compound	symmetry	case	expt.	method	remark	result
AlYO3	Cm	-	AlYO3 (P63/mmc): volume 12.34 Å³/atom (diffraction)	MACE-MPA-0 (machine-learned potential)	-	volume 12.9 Å³/atom
Nb2Zr2HfN5	R3m	+0.8% biaxial strain in the (0001) plane	-	PBE	-	density of states within about 0.2 eV of the Fermi level 0.367 states/eV per atom; energy relative to the unstrained cell 1.950 meV/atom; mean in-plane stress, positive in tension 3.187 GPa
18R-ZnS	-	+0.5% uniaxial strain along [0001]	-	PBEsol	-	mean transverse strain -0.124 %
Al2PSb	P3m1	-3% uniaxial strain along [11-20]	-	CHGNet 0.3.0 (machine-learned potential)	-	energy relative to the unstrained cell 2.633 meV/atom; uniaxial stress, positive in tension -1.044 GPa
rorisite (CaFCl)	-	at 10 GPa	-	HSE06@PBE	-	calculated band gap 7.04 eV
SnSi3O8	Cmmm	-1% biaxial strain in the (001) plane	-	PBE	-	calculated band gap 3.17 eV
Hf2Ti3C2N3	I4/mmm	+1.6% biaxial strain in the (001) plane	-	PBE	-	strain normal to the (001) plane -0.631 %
Ni2RhFe	P3m1	-	-	PBE	-	formation energy 0.04 eV/atom
alpha-Pt2Si	-	+1% uniaxial strain along [001]	unstrained Pt2Si (I4/mmm): volume 15.49 Å³/atom (diffraction)	PBE	-	volume 15.9 Å³/atom
Ni4Pt2FePd	Pmmm	-	-	LDA	-	density 13.63 g/cm³; mean distance to the nearest neighbour 2.511 Å; lattice constant a 3.560 Å; lattice constant b 3.676 Å; lattice constant c 7.330 Å; mean distance from the Pd site to its 12 nearest neighbours 2.610 Å
Ba2ZrTiO6	P4/mmm	-	-	LDA	doubtful	hole mass (harmonic mean over directions) 1.192 m_e
Fe5Co2MnPtNi	Pm	-	-	PBEsol	-	lattice constant a 6.315 Å; lattice constant b 2.780 Å; lattice constant c 6.568 Å; density 10.18 g/cm³; mean distance to the nearest neighbour 2.429 Å; β of the conventional cell 93.37 °
Al2S3	R-3c	+3% biaxial strain in the (0001) plane	-	PET-MAD-S 1.6 (machine-learned potential)	without LO-TO splitting	highest zone-center phonon 399 cm-1
ScBN2	P-6m2	-	-	LDA	-	volume 12.9 Å³/atom
GaB2N2P	P3m1	-	-	r2SCAN	-	formation energy -0.38 eV/atom
In2AlN3	Imm2	-	-	PW91	-	electron effective mass 0.10 m_e
HPbOCl	Pnma	+6.75% shear strain between [001] and [010]	-	HSE06@PBE	-	calculated smallest direct gap 4.420 eV
ReVHf	Imma	-	-	PBEsol	-	longest distance from V to its first shell of neighbours 2.583 Å
NbInO4	Cmc2_1	-	-	PBE	-	calculated band gap 2.44 eV
SnO2	Fddd	-	SnO2 (P42/mnm): volume 11.92 Å³/atom (diffraction)	MACE-MPA-0 (machine-learned potential)	-	volume 23.5 Å³/atom
SnSb2Te4	-	two-dimensional crystal, +1.2% biaxial strain in its plane	-	HSE06	-	calculated band gap 0.80 eV
PtTe	R-3m	-	-	LDA	doubtful: it includes the strain energy of another functional's geometry	formation energy -0.27 eV/atom
Cd2SeTe	Cm	-	-	bond-order (force field)	-	volume 30.6 Å³/atom
SnGeSi14	P-42m	-	-	PBEsol	-	lowest optical phonon at the zone centre (negative if imaginary) 79.23 cm⁻¹